* Sc6ZnSb2 (scandium zinc antimonide) (space group P-62m): r2SCAN a 7.750 angstrom, cell parameter along the c axis 3.924 angstrom
* BaAu6Si8 (space group R-3), Ge substituting for Si (6-fold site), 1 in 16: r2SCAN a 9.067 angstrom, cell parameter along the c axis 12.21 angstrom, average distance from the dopant site to its 6 nearest neighbors 2.559 angstrom, relative change in volume per atom 0.655 %
* tantalum mononitride (space group I4_1md): HSE06 a 2.892 angstrom, cell parameter along the c axis 10.21 angstrom, theoretical density 15.16 g/cm3, mean nearest-neighbor separation 2.208 angstrom, smallest interatomic separation 2.208 angstrom [expt.: TaN (phase not stated): density 14.1 g/cm³ (X-ray density)]
* Al3P2Sb (space group P-4m2): r2SCAN a 4.039 angstrom, cell parameter along the c axis 17.08 angstrom
* intermetallic YRu4Sn6 (space group I-42m), Si-for-Sn substitution (site 1 of 2), 1/18 substitution: r2SCAN a 6.800 angstrom, cell parameter along the c axis 9.850 angstrom, average distance from the dopant site to its 4 nearest neighbors 2.498 angstrom, relative change in volume per atom -1.429 %
* In2Ga2PAs3 (space group Cmm2): r2SCAN a 8.214 angstrom, lattice parameter b 8.239 angstrom, cell parameter along the c axis 5.871 angstrom
* Sc2BiSbTe6, atomically thin sheet: r2SCAN a 4.262 angstrom, lattice parameter b 7.383 angstrom, thickness between the outermost atoms 7.154 angstrom
* RbMg4As3 (rubidium magnesium arsenide) (space group P4/mmm): HSE06 a 4.450 angstrom, cell parameter along the c axis 10.60 angstrom, theoretical density 3.224 g/cm3, mean nearest-neighbor separation 2.787 angstrom, average distance from Rb to its 20 nearest neighbors 4.137 angstrom
* Cd3HgS3Te (space group Pmm2), P-for-S substitution (site 2 of 3), 1/12 substitution: r2SCAN a 4.303 angstrom, lattice parameter b 4.194 angstrom, cell parameter along the c axis 12.27 angstrom, average distance from the dopant site to its 4 nearest neighbors 2.469 angstrom, relative change in volume per atom -0.206 %
* sodalite-type Mg4P6N12S, Sb-for-Mg substitution, 1/8 substitution: r2SCAN a 8.328 angstrom, average distance from the dopant site to its 3 nearest neighbors 2.416 angstrom, relative change in volume per atom 1.558 %
* HfSn3S5Se3 (space group Pm): r²SCAN+D3(BJ) a 8.822 angstrom, lattice parameter b 3.711 angstrom, cell parameter along the c axis 8.920 angstrom
* In2B2As3Sb (space group Cm): r2SCAN a 12.94 angstrom, lattice parameter b 3.815 angstrom, cell parameter along the c axis 7.030 angstrom
* intermetallic MgZr2Pd9 (space group P4/mmm): r2SCAN a 3.985 angstrom, cell parameter along the c axis 11.91 angstrom
* antiperovskite Cr3PtN: PBEsol (remark: not the ground state; doubtful) a 3.788 angstrom [expt.: a = 3.879 Å (experimental column of Table 9.1)]
* ScSCl (space group Pmmn), Sn-for-Sc substitution, 1/8 substitution: r²SCAN+D3(BJ) a 3.705 angstrom, lattice parameter b 5.122 angstrom, cell parameter along the c axis 7.346 angstrom, average distance from the dopant site to its 6 nearest neighbors 2.629 angstrom, relative change in volume per atom 1.522 %
* distrontium cuprate (space group Immm): r2SCAN a 3.516 angstrom, lattice parameter b 3.934 angstrom, cell parameter along the c axis 12.62 angstrom, theoretical density 5.455 g/cm3, mean nearest-neighbor separation 2.138 angstrom, average O nearest-neighbor distance 1.953 angstrom [expt.: a = 3.503, b = 3.916, c = 12.716 Å (diffraction, on the paper's own axes)]
* intermetallic Ni3Cu3Al2 (space group P3m1), Pd-for-Ni substitution (next to 12 Ni), Pd doping level: 16.7%: PBEsol a 2.632 angstrom, cell parameter along the c axis 16.12 angstrom, average distance from the dopant site to its 12 nearest neighbors 2.623 angstrom, relative change in volume per atom 2.560 %
* SnSi7 (space group P21/m): r2SCAN a 6.857 angstrom, lattice parameter b 3.902 angstrom, cell parameter along the c axis 13.15 angstrom
* Sr2Pt3ZnGe4 (strontium platinum zinc germanide) (space group P-4m2), Co-for-Pt substitution (4-fold site), Co doping level: 16.7%: r2SCAN a 4.354 angstrom, cell parameter along the c axis 10.24 angstrom, average distance from the dopant site to its 4 nearest neighbors 2.414 angstrom, relative change in volume per atom -1.729 %
* Sr3Au3Al2 (space group P21/m), Ag substituting for Au (8-fold site), 1 in 12: r2SCAN a 4.581 angstrom, lattice parameter b 15.26 angstrom, cell parameter along the c axis 6.359 angstrom, average distance from the dopant site to its 2 nearest neighbors 2.858 angstrom, relative change in volume per atom 0.636 %
* intermetallic Zr5In (space group P-62m): r2SCAN a 5.548 angstrom, cell parameter along the c axis 5.183 angstrom
* gamma-titanium aluminide (space group P4/mmm), Ru-for-Ti substitution, 1/16 substitution: r2SCAN a 2.798 angstrom, cell parameter along the c axis 4.053 angstrom, average distance from the dopant site to its 12 nearest neighbors 2.785 angstrom, relative change in volume per atom -1.179 %
* chalcopyrite zinc germanium nitride: PBEsol a 4.543 angstrom, cell parameter along the c axis 8.765 angstrom
* orthorhombic iron disilicide, W-for-Fe substitution (site 2 of 2), 1/8 substitution: r2SCAN a 9.847 angstrom, lattice parameter b 7.815 angstrom, cell parameter along the c axis 7.860 angstrom, average distance from the dopant site to its 8 nearest neighbors 2.507 angstrom, relative change in volume per atom 3.138 %
* ScIn3Al4N8 (scandium indium aluminum nitride) (space group C2): r2SCAN a 6.646 angstrom, lattice parameter b 9.135 angstrom, cell parameter along the c axis 6.644 angstrom
* Pb4S3Se (space group P2/m): r²SCAN+rVV10 a 8.476 angstrom, lattice parameter b 5.993 angstrom, cell parameter along the c axis 9.476 angstrom
* Pb7S3Se4 (space group C2/m): r2SCAN a 7.456 angstrom, lattice parameter b 4.307 angstrom, cell parameter along the c axis 24.74 angstrom
* Pd12Au3Sb (space group P4/mmm), In substituting for Au (site 1 of 2), 1 in 6: r2SCAN a 4.010 angstrom, cell parameter along the c axis 15.66 angstrom, average distance from the dopant site to its 12 nearest neighbors 2.807 angstrom, relative change in volume per atom 0.288 %
* BaSc2As2 (barium scandium arsenide) (space group I4/mmm): PBEsol a 4.391 angstrom, cell parameter along the c axis 13.36 angstrom, theoretical density 4.860 g/cm3, mean nearest-neighbor separation 2.876 angstrom, smallest interatomic separation 2.702 angstrom
* Zr5Sb3Se (space group P6_3/mcm), S-for-Se substitution, 1/4 substitution: r2SCAN a 8.526 angstrom, cell parameter along the c axis 6.126 angstrom, average distance from the dopant site to its 6 nearest neighbors 2.612 angstrom, relative change in volume per atom -0.577 %
* Rh2BiTe3 (rhodium bismuth telluride) (space group P-3): r2SCAN a 7.843 angstrom, cell parameter along the c axis 5.633 angstrom
* Hf3Zr2S6Se4 (space group P3m1), Sc-for-Zr substitution (next to 6 S), 1/6 substitution: r²SCAN+D3(BJ) a 3.693 angstrom, cell parameter along the c axis 29.66 angstrom, average distance from the dopant site to its 6 nearest neighbors 2.573 angstrom, relative change in volume per atom -1.115 %